monoclinic YBiO₄ (space group P2₁/c, #14), 600 K by r²SCAN -> a-axis lattice thermal conductivity 1.3 W m-1 K-1, lattice thermal conductivity along the b axis 1.6 W m-1 K-1, LTC along the c-axis 1.9 W m-1 K-1
gamma-yttrium disilicate, 300 K by r²SCAN -> a-axis lattice thermal conductivity 5.5 W m-1 K-1, lattice thermal conductivity along the b axis 5.7 W m-1 K-1, LTC along the c-axis 6.2 W m-1 K-1; vs experiment: Y2Si2O7 (C2/m): thermal conductivity = 6.3 W/(m K) (polycrystal, 295 K, steady-state thermoreflectance)
orthorhombic calcium tantalum oxynitride (CaTaO₂N) (space group Pmc2₁, #26), 300 K by r²SCAN -> a-axis lattice thermal conductivity 4.1 W m-1 K-1, lattice thermal conductivity along the b axis 3.4 W m-1 K-1, LTC along the c-axis 4.2 W m-1 K-1
rhombohedral In₄SnSe₈ (space group R3m, #160), 600 K by r2SCAN+rVV10 -> lattice thermal conductivity 0.87 W m-1 K-1, lattice contribution to thermal conductivity in the isotopically pure limit 0.87 W m-1 K-1, phonon thermal conductivity κph in grains of size 100 nm 0.67 W m-1 K-1, lattice component of thermal diffusivity 0.57 mm²/s, volumetric heat capacity at constant volume 1.53 MJ/(m³ K), heat-capacity-weighted mean anharmonic linewidth relative to frequency (%) 7.4
CaPo (space group Fm-3m), at 300 K by r2SCAN+rVV10 -> lattice thermal conductivity 10 W m-1 K-1, lattice contribution to thermal conductivity in the isotopically pure limit 10 W m-1 K-1, phonon thermal conductivity κph in grains of size 100 nm 5.4 W m-1 K-1, lattice component of thermal diffusivity 8.5 mm²/s, volumetric heat capacity at constant volume 1.17 MJ/(m³ K), heat-capacity-weighted mean anharmonic linewidth relative to frequency (%) 1.7
trigonal ZnSnTeO₆ (space group P321, #150), 300 K by r²SCAN -> lattice thermal conductivity 5.5 W m-1 K-1, lattice contribution to thermal conductivity in the isotopically pure limit 5.6 W m-1 K-1, phonon thermal conductivity κph in grains of size 100 nm 3.4 W m-1 K-1, lattice component of thermal diffusivity 2.1 mm²/s, volumetric heat capacity at constant volume 2.64 MJ/(m³ K), heat-capacity-weighted mean anharmonic linewidth relative to frequency (%) 1.5
Ca2GaRhO5 (space group Cmc21), at 600 K by r²SCAN -> lattice thermal conductivity 3.5 W m-1 K-1, lattice contribution to thermal conductivity in the isotopically pure limit 3.5 W m-1 K-1, phonon thermal conductivity κph in grains of size 100 nm 3.1 W m-1 K-1, lattice component of thermal diffusivity 1.1 mm²/s, volumetric heat capacity at constant volume 3.30 MJ/(m³ K), heat-capacity-weighted mean anharmonic linewidth relative to frequency (%) 4.5
alpha-mercurous molybdate, 300 K by r2SCAN+rVV10 -> lattice thermal conductivity 2.3 W m-1 K-1, lattice contribution to thermal conductivity in the isotopically pure limit 2.3 W m-1 K-1, phonon thermal conductivity κph in grains of size 100 nm 1.7 W m-1 K-1, lattice component of thermal diffusivity 1.1 mm²/s, volumetric heat capacity at constant volume 2.09 MJ/(m³ K), heat-capacity-weighted mean anharmonic linewidth relative to frequency (%) 3.2